DFT results

In₂Al₂BN₅ (R3m) by PET-MAD-S 1.6 (machine-learned potential) → lowest optical phonon at the zone centre (negative if imaginary) 30.79 cm⁻¹
Ga (Cmce), biaxially strained by +1% in the (100) plane by DFT-PBEsol (remark: doubtful: the k-mesh, or the interpolation on it, may be too coarse; without LO-TO splitting) → top optical phonon 239 cm-1; vs experiment: unstrained Ga (Cmce): highest zone-centre phonon 246 cm⁻¹ (Raman scattering)
SrSnO₃ (Imma) by vdW-DF-cx (remark: doubtful: it includes the strain energy of another functional's geometry) → energy of formation -2.40 eV/atom
NbZr₂O₆ (P3̄m1), biaxially strained by +1% in the (112̄0) plane by DFT-PBE → strain normal to the (11-20) plane -1.054 %
beta-Sb₂Te₃ by DFT (LDA) → volume 31.1 Å³/atom; vs experiment: Sb2Te3 (R-3m): volume 31.24 Å³/atom (diffraction)
NdAuSn (P6₃mc) by DFT-PBEsol → volume 24.2 Å³/atom
LuAgSn (P6̄2m) by DFT-PBEsol → energy of formation -0.55 eV/atom
AlB₃N₄ (Pm), ε_[100] = +2%, uniaxial by GFN1-xTB (tight binding) → volume 8.1 Å³/atom